Simulation summary

When the (11-20) surface of wurtzite GaSb in P63mc (10.7 Å film) is calculated with DFT (LDA), the CBM depth below vacuum is 4.07 eV. Experiment gives GaSb (F-43m) an electron affinity of 4.06 eV (approximate value).

When a two-dimensional (2D) nanosheet of BiSb3Te6 in Cm (2L) is calculated with r2SCAN+rVV10, the CBM depth below vacuum is 4.20 eV.

When the (0001) surface plane of SnO2 (tin dioxide) in P3221 (6.3 Å thick film) is calculated with hybrid DFT (HSE06), the CBM depth below vacuum is 6.07 eV. Experimentally, SnO2 (P42/mnm) has an electron affinity of 4.8 eV.

When a two-dimensional (2D) nanosheet of ordered W0.5Mo0.5Se1.5Te0.5 in Pmn21 (thickness 1 layer) is calculated with HSEsol (remark: doubtful), the CBM depth below vacuum is 3.90 eV.

When the ordered Mg0.5Zn0.5O(11-20) surface in R-3m (7.6 Å thick film) is calculated with DFT (LDA), the CBM depth below vacuum is 3.98 eV.

When the (110) surface of MgTe in F-43m (16.1 Å film) is calculated with DFT-PBE, the CBM depth below vacuum is 3.36 eV.

When the (11-20) surface of KCrS2 in R-3m (7.2 Å film) is calculated with DFT-PBEsol, the CBM depth below vacuum is 3.20 eV.

We ran DFT-PBE on the ordered Hf0.5Zr0.5O2(001) surface in P21 (5.3 Å thick film) and found that its CBM depth below vacuum is 1.65 eV.

When a two-dimensional (2D) nanosheet of beta-gallium(II) sulfide in P63/mmc (2L) is calculated with PBE+D3(BJ), the CBM depth below vacuum is 3.87 eV.

When the (10-10) surface of K2Pb2Si2O7 in P-3 (5.0 Å film) is calculated with HSE06+D3(BJ), the CBM depth below vacuum is 1.27 eV.

We ran WC on the (11-20) surface of w-BN in P63mc (6.4 Å film) and found that its CBM depth below vacuum is 2.96 eV. In the lab, BN (cubic, F-43m) shows an electron affinity of -0.3 eV.

We ran PBEsol+D3(BJ) on the (11-20) surface of B2AsSb in P3m1 (7.1 Å film) and found that its CBM depth below vacuum is 4.18 eV.

When the (001) surface plane of KI (potassium iodide) in Fm-3m (10.5 Å thick film) is calculated with DFT-PBE, the CBM depth below vacuum is 1.79 eV. Experimentally, KI (Fm-3m) has an electron affinity of 1.2 eV.

When the (100) surface plane of Li2GeO3 (lithium metagermanate) in Cmc21 (4.8 Å thick film) is calculated with PBE+D3(BJ), the CBM depth below vacuum is 2.05 eV.

When the ordered In0.6Ga0.4P0.4As0.6(11-20) surface in R3m (8.3 Å thick film) is calculated with DFT-PBEsol, the CBM depth below vacuum is 3.97 eV.

We ran rev-vdW-DF2 on a two-dimensional (2D) nanosheet of WS2 (tungsten disulfide) in P63/mmc (4L) and found that its CBM depth below vacuum is 4.22 eV. In experiments on WS2 (R3m), the electron affinity is 3.62 eV (film, 1 layer, inverse photoemission with UPS).

When a two-dimensional (2D) nanosheet of MnBi2Se2Te2 in R-3m (2L) is calculated with PBE+D3(BJ), the CBM depth below vacuum is 3.89 eV.

We ran DFT-PBE on a sheet of WSe2 and found that its CBM depth below vacuum is 3.27 eV.

We ran DFT (LDA) on the ordered PbSe0.5Te0.5(110) surface in P4mm (9.5 Å thick film) and found that its CBM depth below vacuum is 4.34 eV.

We ran hybrid DFT (HSE06) on the TaVO5(010) surface in P21/m (5.6 Å thick film) and found that its CBM depth below vacuum is 4.45 eV.

When the (10-10) surface plane of Al2S3 (aluminum sulfide) in R-3c (7.0 Å thick film) is calculated with DFT (r2SCAN), the CBM depth below vacuum is 3.24 eV.

We ran HSE06@PBE on the 2H-germanium carbide(10-10) surface (11.3 Å slab, dangling bonds saturated with H) and found that its CBM depth below vacuum is 1.42 eV.

When the (11-20) surface of wurtzite AlN in P63mc (6.3 Å film) is calculated with vdW-DF-cx, the CBM depth below vacuum is 3.08 eV. In experiments on AlN (P63mc), the electron affinity is 1.9 eV.

When a two-dimensional (2D) nanosheet of WSeS (tungsten sulfoselenide) in C2/m (2L) is calculated with r2SCAN+D3(BJ)-ATM, the CBM depth below vacuum is 3.75 eV.

We ran DFT-PBEsol on a sheet of WMoS2Se2 in Cm (1 layer) and found that its CBM depth below vacuum is 3.79 eV.

When a (0001)-oriented film of Si3N4 (silicon nitride) (ca. 7 Å thick, outermost nitrogen exchanged for antimony) is calculated with HSE06@PBE, the CBM depth below vacuum is 3.44 eV.

We ran DFT-PBE on the Ga2AlP2As(11-20) surface in P3m1 (3.9 Å thick film) and found that its CBM depth below vacuum is 3.70 eV.

When the rutile hafnium oxide(001) surface (4.8 Å thick film) is calculated with DFT-PBE, the CBM depth below vacuum is 2.19 eV. When HfO2 (phase not stated) is measured, the electron affinity is 2.5 eV.

When a two-dimensional (2D) nanosheet of P-copper tungsten sulfide (2L) is calculated with hybrid DFT (HSE06), the CBM depth below vacuum is 4.04 eV.

When the PbSnSSe(11-20) surface in R3m (8.4 Å thick film) is calculated with revTPSS, the CBM depth below vacuum is 3.46 eV.

We ran DFT-PBEsol on the (010) surface of SiO2 in Cc (13.1 Å film) and found that its CBM depth below vacuum is 4.93 eV. When SiO2 (amorphous) is measured, the electron affinity is 0.9 eV (298 K).

When the PbCl2-type barium bromide(001) surface (19.7 Å thick film) is calculated with DFT-PBEsol, the CBM depth below vacuum is 1.92 eV.